formula  symmetry  case  theory  remark  theoretical bandgap [eV]  experiment
La2WN4  Fddd, #70  (010) facet, d_slab = 10.6 Å  HSE06 hybrid DFT  -  2.16  -
TaPdNiTe3  P2_1/m, #11  -  r2SCAN meta-GGA  -  0.00  -
MgYNiCu  F-43m  -  DFT-LDA  -  0.00  -
ordered LiTe0.5S1.5  P2_1/c, #14  (001) facet, d_slab = 7.7 Å  HSE06 hybrid DFT  -  1.86  bulk LiTe0.5S1.5 (P21/c): band gap 1.95 eV (powder, diffuse reflectance)
MoCr  Fd-3m, #227  (001) facet, d_slab = 12.0 Å  WC  doubtful  0.00  -
ordered PuSb0.5P0.5  P4/mmm, #123  -  HSE12s  -  0.00  -
In2Ga2S3Se3  C2, #5  (100) facet, d_slab = 9.5 Å  mBEEF  -  1.13  -
pentacopper silicide  P-62m, #189  (10-10) facet, d_slab = 3.8 Å  HSE12s  -  0.00  -
RuOsTe2Se2  C2, #5  -  PBEsol+DMFT  -  0.00  -
Rh4Co  I4/m  (110) surface, 12.5 Å film  HSE06 hybrid DFT  -  0.00  -
Zr2Pt2GaSb  I-42d, #122  -  HSEsol  -  1.39  -
Zr4CoAg  P4/mmm, #123  -  HSE12s  -  0.00  -
α2-trititanium aluminide  -  (10-11) facet, d_slab = 13.5 Å  HISS  -  0.00  bulk Ti3Al (P63/mmc): band gap 0 eV (metallic, no gap)
Sn3P4  R-3m, #166  (11-20) facet, d_slab = 10.2 Å  r2SCAN meta-GGA  -  0.00  -
Ir7Rh3  C2/m, #12  -  HSE06 hybrid DFT  -  0.00  -
Ca2Pd6Sb3  P-62m, #189  (10-10) facet, d_slab = 13.2 Å  r2SCAN meta-GGA  -  0.00  -
In2Al3P3S3  Pmm2  -  rSCAN  -  1.76  -
SrCrMn2F8  Cmmm, #65  (100) facet, d_slab = 10.5 Å  HISS  not the ground state  3.49  -
BaIn2O4  R-3m, #166  -  DFT-LDA  -  0.91  BaIn2O4 (monoclinic, P21/c): band gap 2.8 eV (powder, diffuse reflectance)
MoRuNi  -  (010)-oriented slab, approximately 8 Å thick, indexed in the ordered unit cell, with Ir on the outermost Ni sites  BEEF-vdW  -  0.00  -
Pd2Sn  Pnma, #62  (010) facet, d_slab = 4.3 Å  DFT (PBEsol)  -  0.00  bulk Pd2Sn (C37, Pnma): band gap 0 eV (a metal, no gap)
Ag8Sb  I4/mmm, #139  -  HSEsol  -  0.00  -
CaHOF  Pmn2_1, #31  (100) facet, d_slab = 5.3 Å  HSE06 hybrid DFT  -  5.09  -
LaRuIrP2  P4/nmm, #129  -  DFT (PBEsol)  -  0.00  -